Computed values

1. Ge2Si in P3m1, +2% uniaxial strain along [11-20]: DFT (r2SCAN) volume 22.1 Å³/atom
2. trigonal Ge$_{2}$SbAlSe$_{5}$ in P3m1: DFT (LDA) volume 21.9 Å³/atom
3. Mo3ReS8 in Imm2, -1.5% biaxial strain in the (010) plane: vdW-DF volume 19.5 Å³/atom
4. Ga2AlPAs2 in P3m1: DFT (PBEsol) volume 21.9 Å³/atom
5. trigonal Pb$_{2}$MgS$_{2}$Se in P$\bar{3}$m1: DFT (PBE) volume 24.8 Å³/atom
6. Cu2ZnTiS4 in I-42m: PET-OMAD-S (machine-learned potential) volume 18.3 Å³/atom
7. cubic Ag$_{3}$Al in Fm$\bar{3}$m: MACE-MPA-0 (machine-learned potential) volume 17.1 Å³/atom
8. tetragonal LiAgSe in P4/nmm, under biaxial strain of +2% in the (001) plane: MACE-MPA-0 (machine-learned potential) volume 18.8 Å³/atom
9. trigonal Sn$_{2}$HfS$_{6}$ in P$\bar{3}$m1: PBE+D3(BJ) volume 22.2 Å³/atom
10. rhombohedral Pb$_{2}$SSe in R$\bar{3}$m: DFT (PBEsol) volume 27.1 Å³/atom
11. GeBi4Te7 in P-3m1: GFN1-xTB (tight binding) volume 28.9 Å³/atom
12. PbAs2O2Te2 in R-3m: rVV10 volume 22.1 Å³/atom
13. Ga3Al3PAs5 in P3m1: PET-OMat-S (machine-learned potential) volume 23.2 Å³/atom
14. PtCu2O4 in I41/a: DFT (r2SCAN) volume 10.7 Å³/atom
15. CoPtSi2 in P21, +1.5% biaxial strain in the (010) plane: DFT (PBE) volume 13.0 Å³/atom
16. monoclinic In$_{5}$Al$_{3}$P$_{7}$As in Cm: PET-OMAD-S (machine-learned potential) volume 23.7 Å³/atom
17. tetragonal SnGe$_{2}$Te$_{3}$ in P4/mmm: DFT (PBE) volume 29.4 Å³/atom
18. NbRu2Pt in Fm-3m: DFT (LDA) volume 14.7 Å³/atom
19. tetragonal CuIr in P4/mmm: SevenNet-l3i5 (machine-learned potential) volume 13.6 Å³/atom
20. orthorhombic YSc$_{2}$In$_{2}$N$_{5}$ in Imm2: DFT (PBEsol) volume 12.3 Å³/atom
21. tetragonal CSi$_{7}$ in P$\bar{4}$m2: DFT (PBE) volume 17.6 Å³/atom
22. tetragonal HfGeO$_{4}$ in I$\bar{4}$m2: PET-OMat-S (machine-learned potential) volume 12.6 Å³/atom; vs expt.: HfGeO4 (I41/a): volume = 10.34 Å³/atom (diffraction)
23. tetragonal Hf$_{2}$GeSiO$_{8}$ in I$\bar{4}$, under biaxial strain of +3% in the (110) plane: DFT (PBE) volume 10.6 Å³/atom
24. trigonal PbSi$_{2}$CGe$_{2}$ in P3m1: DFT (PBEsol) volume 18.2 Å³/atom